compound & space group & theory & result & lab value \\
\hline
O6PaRa2Tl & C2/m, monoclinic & r2SCAN & mass that the first step gives off as O2 2.4 % & - \\
PrRh6B2C & I4/mmm & r2SCAN+rVV10 & density 10.00 g/cm³; states at Fermi level 0.945 per eV per atom & - \\
Ba3GeO5 & I4/mcm, tetragonal & G0W0 from r2SCAN & least direct gap by G0W0 from r2SCAN 5.20 eV; excess of the least direct gap over the band gap by G0W0 from r2SCAN 0.00 eV & - \\
Co2Na7O6Rb & C2/m, monoclinic & r2SCAN & calculated band gap 1.22 eV & - \\
OTh & Fm-3m, cubic & PBE & volume 16.6 Å³ per atom & - \\
B2C2La & P4/mbm, tetragonal & r2SCAN & shear modulus 120 GPa; Young's modulus 292 GPa & - \\
BrH2O2Sc & Pna2_1, orthorhombic & r2SCAN+rVV10 & density 3.27 g/cm³; energy above competing phases 18 meV/atom; cohesive energy 4.75 eV/atom & - \\
KCuTiSe3 & Cmcm & HSE06 & calculated least direct gap 0.21 eV & - \\
Ca & Pm-3n & r2SCAN & volume 43.4 Å³ per atom & Ca (Fm-3m): volume 43.63 Å³/atom (299 K, diffraction) \\
Sc2V2O7 & Fd-3m & r2SCAN+U & volume 10.3 Å³ per atom & - \\
NaLiS & Pnma & DD-r2SCANH & excess of the least direct gap over the band gap by DD-r2SCANH 0.00 eV & - \\
As8Ba3Fe8 & P4/mmm, tetragonal & r2SCAN & largest atomic moment 2.90 μB; magnetisation 0.00 T; size of the spin polarisation at Fermi level 0.0 %; lead of parallel spins over the best other order -271 meV per magnetic atom & - \\